Calculations on SbInF6 (space group R-3) with PET-MAD-S 1.6 (machine-learned potential) yield a modulus of rigidity (Hill average) of 16.46 GPa, a Hill-averaged Young's modulus of 35.94 GPa, a C11 of 30.34 GPa, a C12 of -7.11 GPa, a C13 of 16.79 GPa and a C33 of 53.59 GPa. With GGA-PBEsol, we obtain for InZn₂Gd₂ (space group P4/mbm) (on the lattice of Gd2Cu2In) a density of electronic states g(E) within roughly 0.2 eV on either side of the Fermi level of 0.639 states/eV per atom, a spin polarization ratio near the Fermi energy of -12.40 % and a largest atomic spin magnetic moment of 7.140 μB. Calculations on C3Se8 (space group P-1) (at 1.5 GPa) with r²SCAN+D3(BJ) yield a lattice parameter a of 4.302 Å, a b of 9.576 Å, a c-axis lattice parameter of 12.08 Å, a density of 4.611 g/cc, a mean distance to the closest neighbouring atom of 1.903 Å and a distance from carbon to the closest atom in its first coordination shell of 1.353 Å. With MACE-MPA-0 (machine-learned potential), we obtain for Cd₅ZnBe₂S₈ (space group C2) an incompressibility of 59 GPa. With GGA-PBEsol, we obtain for Sn₂NiCu₄Au (space group Amm2) a formation enthalpy of -0.05 eV per atom. Calculations on C₁₀H₆S₂ (space group P1̄) (at 3 GPa) with HSE06+D3(BJ) yield a theoretical E_g (direct) of 2.789 eV. Calculations on Al₂NiCo₃ (space group Cm) (+1.6% biaxial strain in the (100) plane) with OFR2 yield a density of electronic states g(E) within roughly 0.2 eV on either side of the Fermi level of 0.948 states/eV per atom, a spin polarization ratio near the Fermi energy of -45.58 % and a largest atomic spin magnetic moment of 1.409 μB. Calculations on MgCd₇S₇Se (space group R3m) with HSE yield a theoretical E_g (direct) of 2.237 eV. Calculations on PF3 (space group Ama2) (-0.75% biaxial strain in the (100) plane) with r²SCAN+D3(BJ) (remark: doubtful) yield a harmonic average of the effective mass of holes over crystal directions of 5.397 m₀. Calculations on Al₂Co₂Si (space group P3̄m1) with r²SCAN yield an incompressibility of 175 GPa. Calculations on Ag₃Zr (space group P4/nmm) with GGA-PBEsol yield a formation enthalpy of -0.03 eV per atom. Calculations on BeCu2PbS4 (space group I-42m) with SevenNet-0 (machine-learned potential) yield a formation enthalpy of -0.43 eV per atom. With r²SCAN, we obtain for MnGe₂ (space group C2/m) a density of electronic states g(E) within roughly 0.2 eV on either side of the Fermi level of 0.376 states/eV per atom, a spin polarization ratio near the Fermi energy of -40.70 % and a largest atomic spin magnetic moment of 1.036 μB. Calculations on C₆H₉N₃Se₂ (space group P2₁) with HSE06+D3(BJ) yield a theoretical E_g (direct) of 1.849 eV and a harmonic average of the effective mass of holes over crystal directions of 1.495 m₀. With HSE, we obtain for NbReS3Se (space group P3m1) a theoretical electronic band gap of 0.00 eV. Calculations on Ga₄S₄SeTe (space group C2/m) (at 3 GPa) with DFT-LDA yield a density of electronic states g(E) within roughly 0.2 eV on either side of the Fermi level of 0.412 states/eV per atom. Calculations on Pd₆Pt₂Fe (space group C2/m) with HSE (remark: doubtful: it includes the strain energy of another functional's geometry) yield a formation enthalpy of -0.22 eV per atom. With PBEsol+SOC, we obtain for ScBN₂ (space group P3m1) a theoretical E_g (direct) of 1.918 eV. With GGA-PBEsol, we obtain for MnLaGe (space group Pmmn) (spins parallel) a V/N of 20.5 Å³ per atom. Calculations on ordered Sn₀.₅Ge₁.₅C₃ (space group I4̄m2) with MS1 yield a formation enthalpy of 0.92 eV per atom. With SevenNet-l3i5 (machine-learned potential), we obtain for Zn₄CdMgO₆ (space group P3) a V/N of 13.1 Å³ per atom. Calculations on W₂BaO₆ (space group P3̄1m) with r²SCAN yield a density of 7.142 g/cc, a mean distance to the closest neighbouring atom of 2.056 Å, a lattice parameter a of 5.424 Å, a c-axis lattice parameter of 5.485 Å and a ⟨d_NN⟩ (Ba site, 6-fold coordination) of 2.726 Å. With r²SCAN+SOC, we obtain for ZrGeW₂Si₂ (space group Amm2) (remark: doubtful: it includes the strain energy of another functional's geometry) a formation enthalpy of 0.12 eV per atom. Calculations on Zn₂Mg₃STe₄ (space group R3m) with HISS yield a theoretical electronic band gap of 2.01 eV. With WC, we obtain for MnPtPd2 (space group P4/mmm) a density of electronic states g(E) within roughly 0.2 eV on either side of the Fermi level of 1.044 states/eV per atom, an average Fermi velocity of 3.199 10⁵ m/s, a spin polarization ratio near the Fermi energy of 17.16 %, a largest atomic spin magnetic moment of 3.596 μB and an atomic orbital magnetic moment (most magnetic element) of 0.045 μB. Calculations on Hf6AlGa (space group P-6m2) with LAK (remark: doubtful: it includes the strain energy of another functional's geometry) yield a formation enthalpy of -0.18 eV per atom. With r²SCAN, we obtain for triclinic WCuO₄ (+3% uniaxial strain along [001]) a V/N of 11.3 Å³ per atom. In the lab, unstrained WCuO4 (P-1) shows a volume of 11.02 Å³/atom (diffraction). Calculations on CuPtCo₂ (space group P4mm) (on the lattice of Co2NiCu) with HISS yield a theoretical electronic band gap of 0.00 eV. Calculations on CI3F3Si (space group C2/m) with r²SCAN+D3(BJ) yield a m_e* of 1.14 m₀. With LAK, we obtain for AgCs₂Br₇ (space group I4/mmm) a theoretical E_g (direct) of 0.693 eV. With HSE, we obtain for Mo₂SSe₂Te (space group P3m1) (+3% biaxial strain in the (0001) plane, other dimensions held) a theoretical E_g (direct) of 0.704 eV. With HSE, we obtain for Li10GeP2S12 (space group P42mc) a theoretical electronic band gap of 3.16 eV.